| Formula | Symmetry | System | Functional | Volume per atom [Å³ per atom] | measured |
|---|---|---|---|---|---|
| B8As7P | P3m1, no. 156 | - | GGA-PBEsol | 13.3 | - |
| AlB2-type zirconium diboride | - | - | LDA | 9.9 | volume = 10.18 Å³/atom (diffraction) |
| Sc2NiAg | P4/mmm | - | GGA-PBEsol | 17.3 | - |
| InGaSe3 | Cc, no. 9 | - | r²SCAN | 27.5 | - |
| SrPt2In2 | I4/mmm, no. 139 | - | HSE | 23.3 | - |
| VCr3B2 | Fmm2, no. 42 | -0.8% uniaxial strain along [001] | PET-OMat-S (machine-learned potential) | 9.7 | - |
| LaAlSeS | Pm, no. 6 | - | r²SCAN | 23.5 | - |
| VAlO3 | R-3, no. 148 | - | CHGNet 0.3.0 (machine-learned potential) | 9.7 | - |